At the r2SCAN+rVV10 level, a random alloy of Pb0.244Mg0.756Se (Fm-3m) shows a volume of 22.6 Å³/atom.

According to DFT (r2SCAN), a random solid solution of ZrxTi1−xN (x = 0.233) (Fm-3m) has a volume of 10.1 Å³/atom.

At the DFT (r2SCAN) level, a random alloy of Y0.625Bi0.375VO4 (I41/amd) shows a volume of 13.7 Å³/atom.

According to r2SCAN+rVV10, Ca2AlO3Br (P4/nmm) has a volume of 14.5 Å³/atom.

As measured, Sr2CaMoO6 (P21/c) has a volume of 13.79 Å³/atom (diffraction). At the DFT (r2SCAN) level, Sr2CaMoO6 (Pmmn) shows a volume of 14.2 Å³/atom.

At the r2SCAN+rVV10 level, a random solid solution of HfxTi1−xS3 (x = 0.367) (P2_1/m) shows a volume of 19.3 Å³/atom.

At the r2SCAN+rVV10 level, a random solid solution of GaSb1−xNx (x = 0.067) (F-43m) shows a volume of 26.9 Å³/atom.

According to DFT (r2SCAN), a random solid solution of GaxIr1−xN (x = 0.633) (P6_3mc) (remark: Its Ir was calculated without spin, though such an ion may have a moment. In our three tests the state with spin was the lower, so these values may be a wrong state's) has a volume of 11.6 Å³/atom.

At the r2SCAN+rVV10 level, Nb(HPO3)2 (P-1) shows a volume of 12.0 Å³/atom.

According to DFT (r2SCAN), a random solid solution of ZnxCd1−xTiO3 (x = 0.75) (R-3) has a volume of 10.7 Å³/atom.

According to DFT (r2SCAN), a random solid solution of CoNiB (I4/mcm) has a volume of 8.6 Å³/atom.

At the DFT (r2SCAN) level, a random solid solution of SrHfxSn1−xO3 (x = 0.875) (I4/mcm) (remark: The cell didn't keep the structure that is given, since the atoms of one kind of site moved 0.33 Å together, so its values are those of a distorted form) shows a volume of 13.6 Å³/atom.

At the DFT (r2SCAN) level, a random alloy of Y5Si1.5Ga1.5 (P63/mcm) shows a volume of 25.6 Å³/atom.

At the r2SCAN+rVV10 level, PdSiTe4 (C2/m) shows a volume of 26.2 Å³/atom.

At the r2SCAN+rVV10 level, BaSr3Ir (P21) shows a volume of 45.5 Å³/atom.

According to r2SCAN+rVV10, a random solid solution of In3Te3Se (R-3m) has a volume of 29.7 Å³/atom.

According to DFT (r2SCAN), Cd2GeSiP4 (I-4) has a volume of 21.8 Å³/atom.

At the DFT (r2SCAN) level, Ti3Ga2O (P4_132) shows a volume of 13.2 Å³/atom.

At the r2SCAN+rVV10 level, Sb2P4O13 (C2/c) shows a volume of 13.6 Å³/atom.

At the DFT (r2SCAN) level, a random solid solution of AlxSc1−xB2 (x = 0.75) (P6/mmm) shows a volume of 8.8 Å³/atom.

At the DFT (r2SCAN) level, a random alloy of LuBiRu2O7 (Fd-3m) shows a volume of 12.1 Å³/atom.

At the DFT (r2SCAN) level, Ba2SrTeO6 (R-3) shows a volume of 15.9 Å³/atom.

At the r2SCAN+rVV10 level, a random solid solution of InxGa1−xP (x = 0.754) (F-43m) shows a volume of 24.1 Å³/atom.

According to DFT (r2SCAN), kesterite Cu2MgSnSe4 has a volume of 24.0 Å³/atom.